First-principles data

ilmenite nickel titanium trioxide / r²SCAN / V/N 10 Å³ per atom [lab value: volume 10.08 Å³/atom (diffraction)]
Y3Fe5O12 (yttrium iron garnet) in Ia-3d / r2SCAN+D4 / B_0 168 GPa [lab value: bulk modulus 163.97 GPa (garnet, cubic, 293 K, adiabatic, from single-crystal elastic constants, ultrasonic pulse)]
HoPO4 in I41/amd / rev-vdW-DF2 / V/N 12 Å³ per atom [lab value: volume 11.86 Å³/atom (diffraction)]
C15 NbCo2 in Fd-3m / r²SCAN / net magnetization 1.1 μB per atom
ZnCo2O4 (zinc cobaltite) in Fd-3m / r²SCAN (remark: the highest of several) / long-wavelength LO phonon frequency ω_LO 700 cm^-1
D024 HfPd3 / B3LYP / a-axis lattice constant 5.704 Å / length of lattice vector c 9.373 Å [lab value: a = 5.593, c = 9.193 Å (D0_24)]
InCl3 in C2/m / revPBE (remark: it relaxed far from the starting structure) / formation enthalpy -1.1 eV per atom [lab value: formation enthalpy -537 kJ/mol (298 K)]
corundum-type dirhodium trioxide / revTPSS / formation enthalpy -0.7 eV per atom [lab value: Rh2O3 (phase not stated): formation enthalpy -382.39 kJ/mol (298 K)]
perovskite dysprosium ferrite / PBE / formation enthalpy -2.4 eV per atom [lab value: formation enthalpy -1370 kJ/mol (298.15 K, solid-state electrochemical cells and DSC)]
Ta4AlC3 in P63/mmc / PBE+D3 (remark: the same as without the splitting, since it is a metal in PBE+D3) / highest zone-centre mode frequency (LO/TO splitting included) 691 cm^-1
TiBr2 (titanium(II) bromide) in P-3m1 / LDA / formation enthalpy -1.1 eV per atom [lab value: formation enthalpy -402 kJ/mol, or -1.389 eV/atom (298.15 K)]
K2PdSe10 in Pbam / PBE0 / a-axis lattice constant 8.594 Å / cell length b 16.894 Å / length of lattice vector c 11.187 Å
A15 V3Ir in Pm-3n / SCAN / formation enthalpy -0.7 eV per atom
EuO (europous oxide) in Fm-3m / rVV10 / a-axis lattice constant 5.064 Å [lab value: a = 5.127 Å (10 K)]
brucite MDH / revPBE (remark: the highest of several in any direction) / long-wavelength LO phonon frequency ω_LO 3795 cm^-1
EuCdGeS4 in Ama2 / LAK / a-axis lattice constant 10.368 Å / cell length b 10.330 Å / length of lattice vector c 6.559 Å
Pd2Si (dipalladium silicide) in P-62m / HSE06 / net magnetization 0.1 μB per atom
CdMoTeO6 (cadmium telluromolybdate) in P-421m, r2SCAN+rVV10 optimized structure / HSE06 with spin-orbit coupling / calculated smallest valence-to-conduction band separation at the same k-point 4.37 eV [lab value: band gap 3.59 eV (tetragonal)]
Nb4AlC3 MAX phase / r2SCAN+D4 / V/N 13 Å³ per atom
SmBiW2O9 in Pnma / PBE+D3 / V/N 14 Å³ per atom [lab value: volume 14.09 Å³/atom (293 K, diffraction)]
half-Heusler niobium iron antimonide / B3LYP / Debye temperature 393 K [lab value: Debye temperature 375 K (polycrystal, calorimetric, C/T vs T² fit below 11 K)]
CeB6 in Pm-3m / revPBE / B_0 163 GPa [lab value: bulk modulus 182 GPa (simple cubic hexaboride, 300 K, Brillouin scattering)]
Ba6BiB3S12 in P21/c / LAK / a-axis lattice constant 13.139 Å / cell length b 21.412 Å / length of lattice vector c 8.625 Å / ∠(a, c) 102.07 degrees
rock-salt SrS in Fm-3m / r²SCAN / a-axis lattice constant 6.043 Å [lab value: a = 6.019 Å (diffraction)]
Pb4Ga4GeS12 in P-421c / revPBE+D3 / formation enthalpy -0.7 eV per atom
C15 LuFe2 / HSE06+D3 / net magnetization 1.4 μB per atom [lab value: saturation moment per atom 1 μB (upper end of the range 2.85-3.00 quoted from two earlier measurements)]
K2ZnSn2Se6 in P4/ncc / PBE0 / formation enthalpy -0.8 eV per atom
SrMgSnSe4 in Fdd2 / r2SCAN0 / V/N 29 Å³ per atom [lab value: volume 28.47 Å³/atom (293 K, diffraction)]
Ba(N3)2 (barium diazide) in P21/m / HSE06+D3 / optical dielectric constant 2.90
HoMnO3 in P63cm / PBEsol / C33 346 GPa / C44 95.0 GPa / C66 57.8 GPa
Cs2Hg3I8 in Cm / r2SCANh / formation enthalpy -0.9 eV per atom
MnIrSn in F-43m / BEEF-vdW / formation enthalpy -0.2 eV per atom